1. Al2PAs in P-4m2: PET-OMAD-S+D3(BJ) (machine-learned potential) mean atomic volume 21.1 A^3/atom
2. ordered AlP$_{0.75}$Sb$_{0.25}$ in Cm: CHGNet 0.3.0 (machine-learned potential) mean atomic volume 22.5 A^3/atom
3. TiSi$_{3}$O$_{8}$ in C2, under 9 GPa: MACE-MPA-0 (machine-learned potential) mean atomic volume 11.8 A^3/atom
4. VTiGe$_{4}$ in F222, biaxial ε$_{∥}$ = -2.4%, (001) plane: PBEsol mean atomic volume 14.4 A^3/atom
5. ErZrC2 in R-3m: PBEsol mean atomic volume 13.6 A^3/atom
6. ordered Ge$_{0.375}$Si$_{0.625}$ in Cmm2, uniaxial strain ε = +1.6% along [010]: GFN1-xTB (tight binding) mean atomic volume 23.0 A^3/atom
7. fcc cobalt metal, face-centered cubic starting structure: PET-OMat-S (machine-learned potential) mean atomic volume 10.9 A^3/atom; vs lab value: volume = 11.13 Å³/atom (diffraction)
8. Pb2HfZrO6 in P4/mmm: MACE-MPA-0+D3(BJ) (machine-learned potential) mean atomic volume 14.4 A^3/atom